Cd₄Al₆O₁₃ [I4̄3m, No. 217] | r2SCAN | bulk modulus B_0: 115 GPa
(100)-oriented ZrGa₂Al surface [I4/mmm, No. 139] | r2SCAN | E_surf: 1.47 J/m2
ordered CaMgSe₀.₅S₁.₅ [P2/c, No. 13] | r2SCAN | mass density: 3.00 g cm⁻³ | energy above the lowest-energy combination of other phases: 49 meV/atom | E_coh per atom: 4.36 eV atom⁻¹
InAlO₃ [Pnma, No. 62] | LDA | net magnetic moment μ: 0.00 μ_B/atom
RaZn₃O₄ [P2/c, No. 13] | r²SCAN+rVV10 | bulk modulus B_0: 85 GPa
Sc₂Ti₂C₃ [R3̄m, No. 166] | r2SCAN | formation energy: -0.78 eV atom⁻¹
Ba7BiCu4Ir4O24 [P42] | r²SCAN+U | shear modulus: 53 GPa | Young's modulus of elasticity: 137 GPa
(0001)-oriented RhCu₃H surface [P3m1, No. 156] | r2SCAN (remark: on the RhCu3 side of (0001), next to Rh) | E_a(CH₄(g) dissociative adsorption, r2SCAN): 0.50 eV | activation barrier E_a for CH₄(ads) dissociation calculated with the r2SCAN functional: 0.69 eV | CH₄ dissociation TS energy (r2SCAN): 0.50 eV
Zn₅TeS₆ [P4₂/mmc, No. 131] | r²SCAN+rVV10 | mass density: 4.30 g cm⁻³ | energy above the lowest-energy combination of other phases: 48 meV/atom | E_coh per atom: 3.21 eV atom⁻¹
RaBa₁₂O₆(O₂)₇ [I4/mmm, No. 139] | HSE06 | calculated band gap: 2.94 eV
In2Te5 [I4/m] | HSE06 | calculated smallest direct gap: 1.57 eV | calculated band gap including spin-orbit coupling: 1.45 eV
Zr8Sn15TcO47F [P1] | r2SCAN | cell volume per atom: 12.2 Å³/atom
(110)-oriented K₂PdSnSe₄ surface [I4/mcm, No. 140] | r2SCAN | E_surf: 0.24 J/m2
(112̄2)-oriented ZrOs₂ surface [P6₃/mmc, No. 194] | r2SCAN | workfunction: 4.39 eV
Sr6P3N [R-3] | r²SCAN+rVV10 | formation energy: -1.12 eV atom⁻¹
BiTa6O10(AsO4)5 [P-4], (001) surface, against: Si | r²SCAN+rVV10 | ionisation potential from a semi-local functional: 9.87 eV | electron affinity at the semilocal level: 7.91 eV
LuPuO4 [R-3m] | r2SCAN | calculated band gap: 1.05 eV
cesium cadmium bromide [Pm3̄m, No. 221] | r2SCAN | cell volume per atom: 34.0 Å³/atom [experimental value: CsCdBr3 (P63mc): volume = 34.87 Å³/atom (293 K, diffraction)]
Cs₂MgGeTe₄ [Fddd, No. 70] | r²SCAN+rVV10 | formation energy: -0.81 eV atom⁻¹
Tc₃Si [C2/m, No. 12] | PBEsol | cell volume per atom: 13.3 Å³/atom
delafossite silver indium oxide | HSE06 | cell volume per atom: 14.8 Å³/atom [experimental value: volume = 14.63 Å³/atom (diffraction)]
LiCo4O8 [F-43m] | r2SCAN | net magnetic moment μ: 0.23 μ_B/atom
Ca₂Pd₅O₁₂ [P1̄, No. 2] | r2SCAN | mass density: 5.36 g cm⁻³ | energy above the lowest-energy combination of other phases: 29 meV/atom | E_coh per atom: 4.19 eV atom⁻¹
(201)-oriented Ba₈Ga₃ surface [C2/m, No. 12] | RPBE (remark: relaxed again to a volume 12% larger than its try's) | RPBE adsorption energy of N: -1.15 eV